Calculated properties

[GGA-PBEsol] NaZnSeH (No. 166), (112̄0) plane strained biaxially by +1.5%, remaining dimensions unchanged: theoretical energy band gap = 1.97 eV
[GGA-PBEsol] Ag₂AsGaO₄ (No. 164), lattice fixed to that of Ag₂InGaO₄: theoretical Eg (direct) = 1.591 eV
[SCAN+rVV10] Y₄AgIn (No. 123): DOS near EF (about ±0.2 eV) = 1.319 states/eV per atom
[r2SCAN+SOC] BaCaAu2Zn2 (P-3m1): average volume per atom = 24.4 Å³/atom
[rVV10] titanium tritelluride (TiTe₃) (No. 11), at a pressure of 2 GPa: minimum optical phonon frequency ω_min at the Γ point (imaginary modes negative) = 34.67 cm-1
[HSE06+BSE] NaCaLaBr₆ (No. 143) (remark: doubtful): Eb (lowest direct exciton) = 0.918 eV, energy of the lowest optically active exciton = 4.225 eV, index of refraction n at a wavelength of 589 nm accounting for electron-hole attraction = 2.129
[MACE-MPA-0 (machine-learned potential)] BeCd₄S₄Se (No. 160): C44 = 10.59 GPa, isotropic Poisson ratio (VRH) = 0.390, polycrystalline P-wave velocity = 3.929 km/s, aggregate shear-wave velocity VS = 1.672 km/s, elastic Debye temperature θD = 193.4 K
[r²SCAN] Mn₂Fe₄Al₃Sn₃ (No. 44): average volume per atom = 16.9 Å³/atom
[r2SCAN+rVV10] PtO2 (P63mc), +2% biaxial strain in the (0001) plane: strain energy = 12.62 meV/atom, average in-plane stress (tensile positive) = 8.820 GPa
[GGA-PBEsol] InAlB₂N₄ (No. 121): formation enthalpy = -0.53 eV/atom
[r²SCAN] YAgSe2 (P-421m) (remark: without LO-TO splitting): highest phonon wavenumber at q = 0 (without LO–TO splitting) = 197 cm-1
[LDA] Hg₃ZnSTe₃ (No. 160), (112̄0) in-plane biaxial strain of +2.4%: average volume per atom = 30.4 Å³/atom
[MACE-MPA-0 (machine-learned potential)] TiIrCuGa (No. 216): formation enthalpy = -0.51 eV/atom
[HSE] Sc₃CuAl₂ (No. 123): formation enthalpy = -0.44 eV/atom
[SevenNet-0 (machine-learned potential)] Li2RhSb (F-43m): polycrystalline P-wave velocity = 4.218 km/s, aggregate shear-wave velocity VS = 1.757 km/s, elastic Debye temperature θD = 237.4 K
[LDA+U] NaBHfO₄ (No. 82), lattice fixed to that of NaBTiO₄: theoretical energy band gap = 4.35 eV
[r2SCAN+D3(BJ)+SOC] epsilon-tantalum nitride (No. 189), (0001) in-plane biaxial strain of -0.8%: average volume per atom = 11.1 Å³/atom; vs measured: unstrained TaN (P-62m): volume = 11.34 Å³/atom (diffraction)
[LDA] NbRu₂Cu (No. 123) (remark: doubtful: it includes the strain energy of another functional's geometry): formation enthalpy = -0.03 eV/atom
[r2SCAN+D3(BJ)] InSiTe₃ (No. 162), (0001) in-plane biaxial strain of +1.6%: minimum optical phonon frequency ω_min at the Γ point (imaginary modes negative) = 36.65 cm-1
[evGW@r2SCAN] Na2YBiTe4 (P2/m), +2% biaxial strain in the (100) plane: theoretical energy band gap = 2.06 eV
[HSE06+D3(BJ)] W₂SnS₃Se₃ (No. 8), (001) in-plane biaxial strain of +1.6%: average volume per atom = 20.0 Å³/atom
[SCAN] AgInSnTe₄ (No. 82) (remark: doubtful: it includes the strain energy of another functional's geometry): formation enthalpy = -0.23 eV/atom
[PET-OMat-S (machine-learned potential)] Hg₂SSe (No. 122): bulk modulus K = 44 GPa
[r2SCAN+D3(BJ)] InGaS₂ (No. 160), -1% strain applied along the [0001] axis: mean ε_trans = 0.102 %